Compound; Space group; System; Functional; Result; measured
rhombohedral ZnAlSbTe; R3m, rhombohedral; -; HSEsol; static relative permittivity 11; -
orthorhombic InOF; Fddd, orthorhombic; -; r2SCAN; formation energy -2.3 eV atom⁻¹; -
tetragonal perovskite TiSnO3; P4mm; -; HSE06; volume per atom 13 Å^3/atom; -
orthorhombic SrCa2Zn4; Immm, orthorhombic; -; r2SCAN; compression modulus 35 GPa; -
rhombohedral La7Nb3W4O30; R3, rhombohedral; -; MPB, on r2SCAN with the gap of HSE06; lower wavelength bound of a waveguide's anomalous-dispersion regime 589 nm; -
HfTaFe4; P-3m1; (0001) surface; r2SCAN+rVV10; electron work function 3.3 eV; -
orthorhombic Tl2GeO3; Cmc21, orthorhombic; -; r2SCAN; "shear modulus 14 GPa; Young's modulus (Y) 33 GPa"; -
tetragonal ordered MgTe0.75Se0.25; P-4m2, tetragonal; -; r2SCAN+rVV10; formation energy -1.1 eV atom⁻¹; -
trigonal PtTe2; P-3m1, trigonal; -; r2SCAN+D4; volume per atom 25 Å^3/atom; volume 24.43 Å³/atom (diffraction)
kusachiite (Bi2CuO4); -; -; r2SCAN; formation energy -1.2 eV atom⁻¹; -
orthorhombic MgSc2S3; Immm, orthorhombic; -; r2SCAN; "density 3.29 g/cm³; ΔE vs. competing phases 72 meV atom⁻¹; E_coh per atom 5.01 eV atom⁻¹; total DOS at the Fermi energy 0.42 per eV per atom"; -
tetragonal Na3CuO2; P42/mnm, tetragonal; -; Boltzmann equation in r2SCAN; "fraction of the phonon thermal conductivity carried by interband tunneling at room temperature (r2SCAN BTE) 15.21 %; κ_L anisotropy (max/min) at room temperature from the r²SCAN phonon BTE 1.28; 300 K lattice thermal conductivity (LTC) in the lowest-κ direction from r2SCAN Boltzmann transport calculations 2.51 W/(m·K); average relative linewidth ⟨Γ/ω⟩ at room temperature from the r2SCAN phonon Boltzmann equation 3.43 %; average κ_L (r2SCAN, 300 K) 2.74 W/(m·K)"; -